ordered Sn0.5Ge0.5O2 (space group Cmmm) by optB88-vdW → volume per atom 11.0 Å3/atom
TlBiSSe (space group C2/m) by DFT (PBE) → closest atom–atom distance 2.860 angstrom
NbAl5 (space group C2/c), Zn substituting for Al (next to 10 Al and 2 Nb), 1 in 30 by DFT (PBEsol) → unit-cell parameter a 8.686 angstrom, length of lattice vector b 5.014 angstrom, unit-cell edge length c 9.296 angstrom, ⟨dNN⟩ (dopant site, 12-fold coordination) 2.819 angstrom, atomic volume change ΔΩ/Ω0 -0.027 %
gallium selenide (GaSe) (space group P63/mmc), (11-20) surface, 5.8 Å thick film by DFT (PBE) → calculated energy gap 0.00 eV [experiment: bulk GaSe (hexagonal layered, P-6m2): band gap 2.01 eV (300 K, photoluminescence)]
monoclinic HfO2 (space group P21/c), (010) surface, 5.2 Å film by DFT (PBE) → E_vac − E_VBM 3.82 eV
ε-tantalum nitride (space group P-62m), neutral N vacancy (V_N), supercell size: 36 atoms by DFT (PBE) → average outward breathing displacement of the defect's nearest neighbours -0.022 angstrom, maximum host-atom displacement Δr_max 0.109 angstrom
Ga3NPAs (space group Cm) by DFT (PBEsol) → density of states N(E) averaged over approximately EF ± 0.2 eV 0.017 states/eV per atom
Ge3SSeTe (space group Cm), (010) surface, 10.0 Å film by HSEsol → EA 4.26 eV
hafnium diselenide (HfSe2), Ti-for-Hf substitution (Ti_Hf) in a sheet, 1/12 substitution by DFT (PBEsol) → EA 5.15 eV
In4Ga2Al2Sb5As3 (space group Pm) by DFT (PBE) (remark: doubtful: it includes the strain energy of another functional's geometry) → mixing energy relative to In2GaAlAs4 and In2GaAlSb4 in the R3m structure 26.28 meV atom⁻¹
Ga3Al3As3Sb2P (space group P31m) by MACE-MPA-0+D3(BJ) (machine-learned potential) → longitudinal sound speed in the polycrystalline material 5.154 km s⁻¹, polycrystalline transverse sound velocity 2.735 km s⁻¹, Debye temperature from elastic constants 315.1 K
chromium tantalate (CrTaO4) (space group Cmmm) by PET-OMat-S (machine-learned potential) → volume per atom 11.3 Å3/atom
Tl2O3 (space group R-3c) by DFT (PBE) → unit-cell parameter a 5.857 angstrom, unit-cell edge length c 15.22 angstrom
aluminum nitride (AlN) (space group F-43m), (1 1 0) surface, 9.3 Å thick film by HSE06@PBE → E_vac − E_VBM 6.58 eV [experiment: AlN (P63mc): ionisation energy 9.5 eV (air-exposed epitaxial film, unchanged after sputter and anneal, synchrotron ARUPS)]
yttrium oxide (Y2O3) (space group R-3c), (0001) surface, 7.6 Å thick film by DFT (PBE) → mean nearest-neighbour (NN) spacing 2.164 angstrom, film thickness (nucleus to nucleus) 5.911 angstrom, closest atom–atom distance 2.072 angstrom
Ga2NP (space group R3m), neutral N self-interstitial (N_i), supercell size: 28 atoms by DFT (PBEsol) → maximum host-atom displacement Δr_max 0.686 angstrom